crystal; system; functional; result; experiment
alpha-GeS; atomically thin sheet, 4 layers; HSE06; calculated band gap 1.94 eV; GeS (Pnma): band gap 1.6 eV (nanostructure, 60 layers, absorption edge)
GeBiSbTe2Se2; atomically thin sheet; PBE; "mean distance to the nearest neighbour 2.917 Å; height between the outermost atoms 10.74 Å; lattice constant a 4.218 Å; mean distance from Te to its 3 nearest neighbours 2.997 Å; mean distance from Se to its 3 nearest neighbours 2.857 Å"; -